Simulation summary

Within rev-vdW-DF2, TiHf$_3$S$_8$ in #164 is found to have a theoretical minimum direct band gap of 0.471 eV.

Within rVV10, AlSc$_2$N$_3$ in #164 is found to have a theoretical minimum direct band gap of 1.368 eV.

Experiment gives Zr3N4 (cubic (c-Zr3N4), I-43d) a band gap of 1.6 eV. Within PBE, Zr$_3$N$_4$ in #220 is found to have a theoretical minimum direct band gap of 1.664 eV.

AlGa$_3$As$_3$Sb in #8 (sheared by +3.6% between the [010] and [100] axes) was studied in HSE06@PBE, where its theoretical minimum direct band gap equals 1.027 eV.

Within HSE06@PBE, GeHf$_2$N$_4$ in #6 is found to have a theoretical minimum direct band gap of 2.412 eV.

Within HSEsol, scheelite-type SrMoO4 in I41/a (+3% shear strain between [001] and [110]) is found to have a theoretical minimum direct band gap of 5.139 eV.

BaSr2Hf3O9 in Cmmm (on the lattice of BaSr2Ti3O9) was studied in PBE, where its theoretical minimum direct band gap equals 3.959 eV.

Within PBEsol, InBN$_2$ in #8 (+3% uniaxial strain parallel to [010]) is found to have a theoretical minimum direct band gap of 0.425 eV.

Within HSE06, TiSiO$_4$ in #216 (at a pressure of 3 GPa) is found to have a theoretical minimum direct band gap of 6.335 eV.

Al$_3$P$_2$As in #44 (-2.25% uniaxial strain parallel to [001]) was studied in GW (G₀W₀@PBE), where its theoretical minimum direct band gap equals 2.313 eV.

A two-dimensional crystal of MoS$_2$ (+1.2% in-plane biaxial strain) was studied in HSE06@PBE, where its theoretical minimum direct band gap equals 2.017 eV.

As measured, WMoS4 (alloy, P63/mmc) has a smallest direct gap of 1.92 eV (80 K, reflectance). WMoS4 in P-6m2 was studied in PBEsol0, where its theoretical minimum direct band gap equals 2.869 eV.

Within HSE06, MoWO$_6$ in #51 is found to have a theoretical minimum direct band gap of 1.205 eV.

Within PBE+D3(BJ), Mg2ZnCl6 in C2/m (+1% biaxial strain in the (100) plane) is found to have a theoretical minimum direct band gap of 4.772 eV.

ZrGeO$_4$ in #115 was studied in GW (G₀W₀@PBE), where its theoretical minimum direct band gap equals 2.052 eV.

SnSi$_3$O$_8$ in #71 was studied in PBE+D3, where its theoretical minimum direct band gap equals 3.436 eV.

SnLi$_8$O$_6$ in #148 was studied in PBE, where its theoretical minimum direct band gap equals 4.153 eV.

Within r2SCAN, Ga$_7$Te$_{10}$ in #155 (+2.4% uniaxial strain parallel to [1$\bar{1}$00]) is found to have a theoretical minimum direct band gap of 1.159 eV.

RhLiO$_2$ in #227 was studied in revPBE, where its theoretical minimum direct band gap equals 1.314 eV.

MoWS$_3$Se in #156 (-3% biaxial strain parallel to (0001)) was studied in HSE06@PBE, where its theoretical minimum direct band gap equals 2.284 eV.

Experiment gives GaP0.5As0.5 (alloy, F-43m) a smallest direct gap of 2.04 eV (polycrystal, 1e+17 carriers per cm³, 300 K, electroreflectance). Within PBE, CuAu-ordered Ga$_2$PAs in #115 is found to have a theoretical minimum direct band gap of 1.121 eV.

ZrSi$_2$C$_3$ in #156 was studied in LDA, where its theoretical minimum direct band gap equals 0.819 eV.

In experiments on InGaO3 (β-Ga2O3 type, C2/m), the band gap is 3.3 eV (approximate). InGaO$_3$ in #194 was studied in HSEsol, where its theoretical minimum direct band gap equals 3.054 eV.

CdSrS$_2$O$_8$ in #38 (using the CaCdS$_2$O$_8$ cell parameters) was studied in PBE0@PBE, where its theoretical minimum direct band gap equals 6.637 eV.